crystal  space group  system  method  remark  result  measured
trigonal WMoS2Te2  No. 156  neutral point defect W_{Mo}, 24-atom cell  PBE+D3(BJ)  -  average outward displacement of the defect's nearest neighbors 0.001 Å; largest displacement of a host atom 0.009 Å  -
trigonal ZrTa2C3  No. 164  (10-10) slab, 11.0 Å film  SCAN  doubtful: it includes the strain energy of another functional's geometry  surface energy γ 3.73 J/m²  -
wurtzite AlN  -  (10-10) slab, 10.8 Å film  MEAM (force field)  -  surface energy γ 1.61 J/m²  -
rhombohedral SnHfGe2  No. 160  -  PET-OMAD-S (machine-learned potential)  -  ΔH_f 0.27 eV atom⁻¹  -
orthorhombic Mg2Zn2STe3  No. 25  -  DFT (PBEsol)  -  maximum phonon frequency at Γ (simulation cell) 337.8 cm-1  -
NaCl-type HfC  -  (001) slab, 14.0 Å film  DFT (PBE)  -  E_vac − E_F 4.04 eV  HfC (Fm-3m): work function = 3.4 eV
rhombohedral TiTaCN  No. 160  (11-20) slab, 7.7 Å film  DFT (r2SCAN)  -  E_vac − E_F 3.51 eV  -
monoclinic Hg3O2Cl2  No. 14  (001) slab, 6.4 Å film  PBE+D4  doubtful: it includes the strain energy of another functional's geometry  surface energy γ 0.45 J/m²  -
CdMn3Te4  P-3m1  (10-10) surface, 3.7 Å film  DFT (PBE)  not the ground state  average nearest-neighbor distance 2.812 Å; film thickness t from the outermost nuclear positions 2.797 Å; shortest interatomic contact 2.765 Å  -
trigonal Ga4Se3S  No. 156  -  PBE0  -  calculated largest eigenvalue gap in the neighborhood of the Fermi level 2.537 eV; calculated E_LUMO − E_HOMO 2.537 eV  -
monoclinic MgHgZn3S5  No. 8  neutral point defect Mg_{Zn} (site 2 of 3), 30-atom cell, from the pure elements  DFT (r2SCAN)  doubtful: it includes the strain energy of another functional's geometry  formation energy E_f -1.35 eV  -
Ga3AlAs4  Pm  -  DFT (PBEsol)  -  V/N 22.8 Å3/atom  -
beta-ZrSi  Cmcm  (001) surface, 17.0 Å film  MACE-MPA-0 (machine-learned potential)  -  surface energy γ 1.89 J/m²  -
orthorhombic TiTaAl4  No. 38  point defect Zr_{Ti}, 16.7% Zr  DFT (PBE)  -  N(E) within ~0.4 eV of E_F 0.433 states/eV per atom  -
monoclinic Ga3Al2P4As  No. 8  (010) slab, 7.8 Å film  WC  -  electron affinity 4.30 eV  -
AgCuSn  I4/mmm  (001) surface, 12.8 Å film  DFT (r2SCAN)  doubtful  N(E) within ~0.2 eV of E_F 0.308 states/eV per atom  -
orthorhombic WPtPd  No. 44  neutral point defect V_{Pd}, under -1.2% of biaxial strain in the (001) plane (on the ordered crystal's own axes), 27-atom cell  DFT (PBEsol)  -  N(E) within ~0.4 eV of E_F 0.552 states/eV per atom  -
Ni2InBi  Pmn21  (100) surface, 6.0 Å film  DFT (PBEsol)  -  N(E) within ~0.2 eV of E_F 0.690 states/eV per atom  -
tetragonal SnCuO2  No. 99  point defect Sb_{Cu}, 1 in 8  rVV10  -  cell length a 3.875 Å; c-axis length 4.409 Å; mean dopant–neighbour distance over the 4 closest atoms 2.154 Å; volumetric strain based on volume per atom 2.380 %  -
cubic CsLiMoO4  No. 216  point defect Mg_{Li}, 1 in 4  r2SCAN+rVV10  -  substitution energy 0.88 eV  -
rhombohedral Ga2Al3As4Sb  No. 160  (11-20) slab, 8.2 Å film  PBE+D3  -  IP 4.93 eV  -
vacancy-ordered double perovskite Cs2SnCl6  No. 225  (111) slab, 12.4 Å film  DFT-LDA  -  calculated VBM–CBM gap 2.55 eV  bulk Cs2SnCl6 (Fm-3m): optical gap = 4.89 eV (powder, diffuse reflectance)
zinc-blende CdTe  -  (110) slab, 13.8 Å film  PET-MAD-S 1.6 (machine-learned potential)  -  surface energy γ 0.29 J/m²  -
monoclinic Nb4CN3  No. 8  neutral point defect V_{N} (site 3 of 3), 24-atom cell, from the pure elements  RPBE  doubtful: it includes the strain energy of another functional's geometry  formation energy E_f 3.82 eV  -